DFT results

Compound & Symmetry & System & Theory & Remark & Highest optical phonon frequency at Γ [cm-1] & measured \\
\hline
tetragonal GeIrNiSi & #99 & - & GGA-PBEsol & without LO-TO splitting & 328 & - \\
AlB2-type ScB2 & P6/mmm & - & CHGNet 0.3.0 (machine-learned potential) & without LO-TO splitting & 569 & - \\
Ca2ZrTiO6 & I4/m & - & rigid-ion Morse (force field) & without LO-TO splitting & 934 & - \\
α-scandium & - & +2.25% biaxial strain in the (10-10) plane, other dimensions held & r2SCAN meta-GGA & without LO-TO splitting & 216 & unstrained Sc (P63/mmc): highest zone-centre phonon = 230.5 cm⁻¹ (inelastic neutron scattering) \\